optB88-vdW gives Nb6Pt7 [R-3m, No. 166] a calculated electronic band gap of 0.00 eV.
GLLB-SC gives InAl5As4P2 [P3m1, No. 156] a calculated electronic band gap of 2.58 eV.
hybrid DFT (HSE06) gives Au5Pd [P4/mmm, No. 123] a calculated electronic band gap of 0.00 eV.
DFT (r2SCAN) gives Cs2HfF4Br2 [C2/m, No. 12] (ε_biax = +2% in the (001) plane) a calculated electronic band gap of 5.61 eV.
HISS gives Ti2Ir2CoCuAl2 [P-4m2] (spins up-up-down) a calculated electronic band gap of 0.00 eV.
DFT (LDA) gives Ta3Ir2 [P4/mmm] a calculated electronic band gap of 0.00 eV.
rVV10 gives C26H10N4Te4 [P-1, No. 2] a calculated electronic band gap of 0.00 eV.
LAK predicts that Rb2PbBr2I2 [I4/mmm] has a calculated electronic band gap of 2.75 eV.
WC gives scheelite strontium tungstate [I41/a, No. 88] ((110) in-plane biaxial strain of -3.6%, no out-of-plane cell relaxation) a calculated electronic band gap of 4.36 eV.
HSE12 predicts that rock-salt SnTe [Fm-3m] has a calculated electronic band gap of 0.31 eV. Experiment gives it a band gap of 0.3 eV (0 K).
hybrid DFT (HSE06) predicts that Mn2IrRh2PtAl2 [P-4m2, No. 115] (33% unlike-species pairs, P-4m2 ordering) has a calculated electronic band gap of 0.00 eV.
DFT (LDA) gives Sr2HfPtO6 [Fm-3m, No. 225] (at 5 gigapascals) a calculated electronic band gap of 2.03 eV.
RS-DDH gives Al2Se3S2 [Cm] a calculated electronic band gap of 2.75 eV.
hybrid DFT (HSE06) gives YGeTaO6 [P312, No. 149] (ε_biax = -2% in the (0001) plane) a calculated electronic band gap of 5.40 eV.
hybrid DFT (HSE06) predicts that CuCd2GaS4 [Pmn21, No. 31] (in the CuCd2GaSe4 lattice) has a calculated electronic band gap of 1.54 eV.
TASK predicts that SeO3 [Cmcm] has a calculated electronic band gap of 3.78 eV.
BEEF-vdW gives Pt5CuP [P4/mmm] (+2.4% uniaxial strain along [100], other dimensions held) a calculated electronic band gap of 0.00 eV.
hybrid DFT (HSE06) gives In4AlP4Sb [Imm2, No. 44] (in the In4AlAs4Sb lattice) a calculated electronic band gap of 0.60 eV.
PBEsol+D3(BJ) predicts that CB4Cl6O [R3m, No. 160] (+4.5% [0001]/[11-20] shear strain) has a calculated electronic band gap of 4.00 eV.
HSE03 gives bcc copper a calculated electronic band gap of 0.00 eV. In the lab, Cu (Fm-3m) shows a band gap of 0 eV (a metal, no gap).
hybrid DFT (HSE06) predicts that Na2SnMoN4 [I-4] has a calculated electronic band gap of 2.73 eV.
rev-vdW-DF2 gives TaWSSe3 [P-3m1, No. 164] (at 8 gigapascals) a calculated electronic band gap of 0.00 eV.
hybrid DFT (HSE06) gives FeSi5 [I4/mcm] (-3% biaxial strain in the (001) plane) a calculated electronic band gap of 0.00 eV.
GW (G0W0@r2SCAN) predicts that Ag2HgGeS2Se2 [Fmm2, No. 42] has a calculated electronic band gap of 0.69 eV.